arsenic pentoxide in Fdd2, #43, under biaxial strain of +2.4% in the (100) plane; DFT (PBEsol); strain energy E_s 1.716 meV atom⁻¹; direction-averaged in-plane stress σ_ip (positive for tension) 0.952 GPa
PtPdNiSi in Pmc21; RPBE; mean density of states in a window of roughly ±0.2 eV centred on E_F 0.567 states/eV per atom
hexagonal gadolinium oxide in P-3m1, #164, -4.5% [1-100] uniaxial strain; SevenNet-0 (machine-learned potential) (remark: without LO-TO splitting); highest-frequency Γ mode without LO–TO splitting 465 cm-1; vs experiment: unstrained Gd2O3 (Ia-3): highest zone-centre phonon 569 cm⁻¹ (powder, Raman)
CoMnP in Pnma, #62; PET-OMat-S (machine-learned potential); ΔH_f -0.65 eV per atom
HfTi3O8 in P-4m2; HSEsol; computed energy gap 3.44 eV
CaCu5-type SrCu5 in P6/mmm; PET-OMat-S (machine-learned potential); volume per atom 16.1 Å3/atom; vs experiment: volume 16.21 Å³/atom (diffraction)
PdCo3Si4 in R3, #146, under biaxial strain of +2% in the (10-10) plane; WC; mean density of states in a window of roughly ±0.2 eV centred on E_F 0.439 states/eV per atom; strain energy E_s 10.25 meV atom⁻¹; direction-averaged in-plane stress σ_ip (positive for tension) 6.753 GPa
selenium in P3_121, #152; GLLB-SC; computed energy gap 0.90 eV; vs experiment: band gap 1.8 eV (grey (trigonal))
Cd2Mn2O7 in Fd-3m; MACE-MPA-0 (machine-learned potential); minimum optical phonon frequency ω_min at the Γ point (imaginary modes negative) 65.35 cm-1
FeMn3Ge4 in R3, #146, P = 4 GPa; LAK; mean density of states in a window of roughly ±0.2 eV centred on E_F 0.429 states/eV per atom; spin polarization near the Fermi level -6.36 %; maximum local spin moment 2.793 μ_B
TaScB4 in Pmmm, #47, -1.5% biaxial strain in (001), no Poisson relaxation; DFT (PBE); computed energy gap 0.00 eV
B3N2P in Imm2, #44, [001]–[100] shear strain: +3%; MACE-MPA-0 (machine-learned potential) (remark: without LO-TO splitting); highest-frequency Γ mode without LO–TO splitting 688 cm-1
ZnCdSSe in Pmm2, #25, P = 1 GPa; DFT (PBEsol); minimum optical phonon frequency ω_min at the Γ point (imaginary modes negative) 57.22 cm-1
In2Ga2Sr in Imm2, #44, -2.4% biaxial strain in (010), no Poisson relaxation; PBE+D3(BJ); mean density of states in a window of roughly ±0.2 eV centred on E_F 0.296 states/eV per atom
PtLi8O6 in R-3, #148, P = 2.5 GPa; PBE0@PBE; computed lowest direct bandgap 4.773 eV
Sr2NiMoO6 in Fm-3m, -1% biaxial strain in the (001) plane; PET-OMat-S (machine-learned potential); volume per atom 12.4 Å3/atom; vs experiment: unstrained Sr2NiMoO6 (I4/m): volume 12.16 Å³/atom (diffraction)
PbSi2C3 in P6_3mc, #186; DFT (r2SCAN); G_H 123.7 GPa; VRH Young's modulus 298.4 GPa; elastic tensor component C11 349.8 GPa; elastic tensor component C12 87.45 GPa; elastic tensor component C13 53.76 GPa
lanthanum niobate in P-4m2, #115; r2SCAN+D3(BJ)-ATM; directionally averaged hole effective mass (harmonic mean) 5.777 m_e
Co6IrNi in P-6m2; PET-OMat-S (machine-learned potential); G_H 95.86 GPa; VRH Young's modulus 243.6 GPa; elastic tensor component C11 312.6 GPa; elastic tensor component C12 120.2 GPa; elastic tensor component C13 95.60 GPa; elastic tensor component C33 343.7 GPa
RuZrSr2O6 in P4/mbm, #127; DFT (PBE); net magnetic moment μ 0.20 μB/atom
AgSrSF in P4/nmm, #129, -1.2% [001] uniaxial strain; HSE06@PBE; computed energy gap 2.40 eV
GaIn2YO6 in P-6m2, #187; MACE-MPA-0 (machine-learned potential); minimum optical phonon frequency ω_min at the Γ point (imaginary modes negative) 64.33 cm-1
W2SeTe3, two-dimensional (2D) nanosheet; DFT (PBEsol) (remark: doubtful); VBM depth below vacuum 4.95 eV
B1 magnesium oxide, under biaxial strain of +0.8% in the (001) plane; SevenNet-0 (machine-learned potential); strain energy E_s 0.907 meV atom⁻¹; direction-averaged in-plane stress σ_ip (positive for tension) 1.859 GPa